DFT results

compound  symmetry  case  method  remark  static dielectric constant  experimental value
InMoO₄F  C2/m  -  DFT (r2SCAN)  -  6.0  -
Rb2SeBr4  I4/mmm  -  SG4  -  7.1  -
ordered Sc₀.₂₅Al₀.₇₅N  R3m  biaxial ε∥ = +0.75%, (0001) plane  DFT-PBEsol  -  10.2  Sc0.25Al0.75N (alloy, wurtzite, P63mc): static permittivity = 22 (film, along c, 300 K, capacitance-voltage)
Al2PBi  I-42d  -  DFT-PBEsol  doubtful  15.0  -
Rb₅H₄Cl  Immm  -  SOGGA  -  9.3  -
ordered Mg₀.₅Zn₀.₅Se₀.₅S₀.₅  P1  -  DFT-PBEsol  -  9.8  -
GaNbO₄ (gallium niobate)  F-43m  uniaxial [110] strain of +1.5%  DFT-PBEsol  -  4.3  -
Cs₂PbCl₂At₂  I4/mmm  uniaxially strained by +2% along [110], zero transverse strain  DFT (r2SCAN)  -  12.4  -
Y₂S₃ (yttrium sulfide)  C2/c  -  DFT (r2SCAN)  -  15.6  -
LN-type zinc metatitanate  -  uniaxial [0001] strain of -1.5%  r²SCAN+D3(BJ)-ATM  -  34.9  unstrained ZnTiO3 (R-3): static permittivity = 20 (at 1 MHz)
ordered Cd₀.₂₅Zn₀.₇₅S  Amm2  biaxial ε∥ = +1.6%, (001) plane  DFT-PBEsol  -  9.5  -
SrTiO₃ (strontium titanate)  R-3  biaxial ε∥ = -1.5%, (10-10) plane  DFT (r2SCAN)  -  15.9  unstrained SrTiO3 (cubic, Pm-3m): static permittivity = 320 (298 K)
Zn₂AsI  I-42d  -  DFT-PBEsol  doubtful  12.9  -
CsCuC2  P42/mmc  +1.5% uniaxial strain along [110]  DFT-PBEsol  -  7.3  -
zinc-blende MgSe  F-43m  +1.5% biaxial strain in the (001) plane  DFT-PBEsol  -  7.3  -
ordered Sc₀.₂₅In₀.₅Al₀.₂₅N  P2/m  -  DFT-PBEsol  -  42.3  -